DFT results

## triclinic Ba2B2O5 [#2]
HSE06 results
calculated minimum direct band gap: 5.83 eV
calculated E_gap with SO coupling: 5.63 eV

## orthorhombic strontium yttrium telluride (SrY4Te6) [#63]
r2SCAN+rVV10 results
ħω_p: 2.40 eV
rms band velocity at the Fermi level: 4.57 ×10⁵ m/s
ρλ: 41.3 ×10⁻¹⁶ Ω m²
ωp,min: 0.58 eV
highest plasma frequency ωp in any direction: 2.93 eV
resistivity scaling figure of merit ρλ for the best axis: 27.8 ×10⁻¹⁶ Ω m²

## triclinic CuC10N2H8Cl4 [#2]
r2SCAN+rVV10 results
2p-projected electron count per C site in the occupied bands: 2.7
centre of gravity of the occupied C 2p states with respect to the top of the valence band: -5.70 eV
3p-projected electron count per Cl site in the occupied bands: 5.3
centre of gravity of the occupied Cl 3p states with respect to the top of the valence band: -2.69 eV

## monoclinic Ti3Pt2Ga4 intermetallic [#12]
r2SCAN results
⟨q_Bader⟩(Ti): 1.30 e
⟨q_Bader⟩(Pt): -1.75 e
⟨q_Bader⟩(Ga): -0.10 e

## orthorhombic francium cerium copper selenide (FrCe2CuSe4) [#63]
r2SCAN+rVV10 results
NN Cu–Se separation: 2.46 Å
NN Ce–Se separation: 2.90 Å
NN Fr–Se separation: 3.55 Å

## orthorhombic calcium nickel tantalum nitride (CaNiTa2N4) [#63]
r2SCAN results
interband part of Im ε(ω) at a photon energy of 3 eV: 12
interband part of Im ε(ω) at a photon energy of 5 eV: 4.8

## GdScO3 [R-3]
r2SCAN results
Néel temperature TN: 4.3 K
magnetic transition temperature from mean-field theory (MFT): 7.2 K
Curie–Weiss temperature: -6.7 K
magnon bandwidth W: 0.53 meV
fastest spin-wave speed: 0.17 km s⁻¹
velocity of the slowest spin waves: 0.13 km s⁻¹
measured: GdScO3 (Pnma): Néel temperature = 2.6 K (by magnetisation and heat capacity, on a single crystal), Curie-Weiss temperature = -6 K (approximate, Curie-Weiss fit 1.2-80 K, magnetic susceptibility)

## monoclinic cobalt manganese sulfide (Co2Mn3S8) [#12]
r2SCAN shifted to the HSE06 gap results
calculated excess of the optical onset over the energy gap: 0.20 eV
threshold energy for direct absorption of 10 per micrometer: 1.48 eV
direct optical absorption coefficient α at λ = 589 nm: 41 per μm
ideal PCE at 0.5 μm absorber thickness (direct transitions only): 27.4 %

## La3BiS2 [P-3m1]
r2SCAN+rVV10 results
position of the reflectivity dip: 600 nm
minimum reflectance of the dip: 23 %

## orthorhombic RbKCdSn intermetallic [#38]
r2SCAN results
ΔEf: -0.28 eV atom⁻¹

## tetragonal Ba2AgAu3Zn4 intermetallic [#115]
r2SCAN results
5p-projected electron count per Ba site in the occupied bands: 6.0
band center ε_5p − EF of occupied Ba states: -13.83 eV
4d-projected electron count per Ag site in the occupied bands: 9.9
band center ε_4d − EF of occupied Ag states: -5.10 eV
5d-projected electron count per Au site in the occupied bands: 9.8
band center ε_5d − EF of occupied Au states: -4.74 eV

## orthorhombic cesium rubidium iridium chloride (CsRb2IrCl6) [#59]
r2SCAN+rVV10 results
average Bader volume per Cs atom: 37.2 Å3
average Bader volume per Rb atom: 27.8 Å3
average Bader volume per Ir atom: 14.8 Å3
average Bader volume per Cl atom: 30.5 Å3